Simulation summary

Q: What does SevenNet-0 (machine-learned potential) give for Al₂GeSe in I4̄2d?
A: The elastic constant C44 is 20.34 GPa, the Poisson's ratio (Hill average) is 0.340, the longitudinal speed of sound in a polycrystal is 4.456 km/s, the transverse speed of sound in a polycrystal is 2.193 km/s and the elastic Debye temperature is 254.8 K.

Task: estimate the PBEsol result for indium bismuthide in P4/nmm (+4.5% biaxial (100) strain at constant perpendicular cell length).
Answer: lowest optical phonon at the zone centre (negative if imaginary) 33.98 cm⁻¹

Q: What does GW (G₀W₀@r²SCAN) give for HHgOF in Pmn2₁?
A: The computed band gap is 1.82 eV.

Task: estimate the r2SCAN result for SrCa₃Cu₄ in P3m1 (+1% uniaxial deformation along [11̄00]).
Answer: lattice constant a 4.215 Å, lattice constant c 14.50 Å, density 3.463 g/cm³, mean distance to the nearest neighbour 2.741 Å, shortest distance from Sr to its first shell of neighbours 3.178 Å and longest distance from Sr to its first shell of neighbours 3.207 Å

Q: What does PET-OMat-S (machine-learned potential) give for Ti2PtSiGe in Immm?
A: The volume is 15.5 Å³ per atom.

Q: What does LDA give for Mg₄Sn₂STe₅ in P3m1?
A: The density of states within about 0.4 eV of the Fermi level is 0.056 states/eV per atom.

Task: estimate the GLLB-SC result for calcium hexafluorotitanate in Fm3̄m (+2% biaxial (001) strain at constant perpendicular cell length).
Answer: computed band gap 8.10 eV

Task: estimate the r2SCAN result for NaBiZr2O6 in C2/m.
Answer: mean electron mass 1.43 electron masses

Task: estimate the HSE06 result for SrPbO3 in I4/mcm.
Answer: computed smallest direct gap 0.861 eV and hole mass (harmonic mean over directions) 0.535 m_e
Measurements on SrPbO3 (Pnma) find a band gap of 1.76 eV (optical).

Q: What does r2SCAN give for Ag₂SnSSe₂ in Cmc2₁?
A: The energy of formation is -0.29 eV per atom.

Q: What does MACE-MPA-0+D3(BJ) (machine-learned potential) give for Li₂TeBr₆ in R3̄?
A: The shear modulus (Hill average) is 10.33 GPa, the Young's modulus (Hill average) is 26.04 GPa, the elastic constant C11 is 41.45 GPa, the elastic constant C12 is 11.06 GPa, the elastic constant C13 is 7.57 GPa and the elastic constant C33 is 30.35 GPa.

Q: What does r2SCAN give for Co₄As₄Te₃Se in R3?
A: The volume is 17.4 Å³ per atom.

Task: estimate the PBEsol result for CuAsTe in Pbcn.
Answer: density of states within about 0.4 eV of the Fermi level 0.218 states/eV per atom

Task: estimate the SCAN+rVV10 result for Al4MnCu in P4/mmm (on the lattice of Ti4MnCu).
Answer: density of states within about 0.2 eV of the Fermi level 0.470 states/eV per atom, spin polarisation near the Fermi level -12.27 % and largest spin moment on one atom 2.829 μB

Q: What does r2SCAN give for Rb2NbBr6 in C2/m?
A: The volume is 33.1 Å³ per atom.

Q: What does HSE06+BSE give for anticotunnite lithium oxide (+3% biaxial (100) strain at constant perpendicular cell length)?
A: The refractive index at 589 nm with excitons is 1.880.
When unstrained Li2O (antifluorite (C1), Fm-3m) is measured, the refractive index is 1.644 (at 589 nm).

Q: What does HSE06 give for CsRbBi3 in Fmmm?
A: The computed band gap is 0.00 eV.

Task: estimate the HSE06 result for Fe₂Pt₃Ni₂ in I4mm.
Answer: net moment 1.32 μB per atom

Task: estimate the rVV10 result for C₁₆H₁₂O₂Se₉ in P1̄ (keeping the C₁₆H₁₂O₂S₉ lattice).
Answer: mean electron mass 5.53 electron masses

Q: What does PBEsol give for LaAlF6 in Fm-3m?
A: The volume is 17.6 Å³ per atom.

Q: What does PBEsol give for MnCoNiAu₆ in Cm?
A: The density of states within about 0.2 eV of the Fermi level is 0.829 states/eV per atom, the spin polarisation near the Fermi level is -58.77 % and the largest spin moment on one atom is 3.896 μB.

Q: What does LDA give for SiSeS in Pbcm (ordered Pbcm structure with 33% unlike-atom pairs) (remark: doubtful: it includes the strain energy of another functional's geometry)?
A: The energy of formation is -0.53 eV per atom.

Q: What does HSE06 give for SnIr₃O₈ in Immm?
A: The energy of formation is -0.93 eV per atom.

Q: What does PET-MAD-S 1.6 (machine-learned potential) give for La2BiAs in P4/mmm (at 1.5 GPa)?
A: The volume is 31.9 Å³ per atom.

Task: estimate the rVV10 result for Sn3HfSSe7 in Cm.
Answer: lowest optical phonon at the zone centre (negative if imaginary) 21.91 cm⁻¹

Q: What does r2SCAN give for NbCr₅ in Cmmm?
A: The density of states within about 0.2 eV of the Fermi level is 0.589 states/eV per atom.

Task: estimate the WC result for wolframite indium tantalate.
Answer: volume 12.2 Å³ per atom
Measurements on InTaO4 (P2/c) find a volume of 11.98 Å³/atom (diffraction).

Task: estimate the vdW-DF result for TiPt₂S₂Se₄ in Cm (shear strain of +3% between the [100] and [010] directions).
Answer: computed smallest direct gap 0.632 eV

Task: estimate the PBEsol result for Li₃YSb₂ in P3̄m1.
Answer: computed band gap 0.00 eV

Task: estimate the LDA result for platinum ditelluride in P3̄m1.
Answer: density of states within about 0.2 eV of the Fermi level 0.429 states/eV per atom and mean Fermi velocity 5.671 10⁵ m/s

Task: estimate the PBEsol+SOC result for VFeCoRh in Pmmm.
Answer: net moment 0.30 μB per atom

Task: estimate the r2SCAN result for Ba₂TlNbO₆ in R3̄ (-0.8% uniaxial deformation along [0001]) (remark: doubtful).
Answer: hole mass (harmonic mean over directions) 0.744 m_e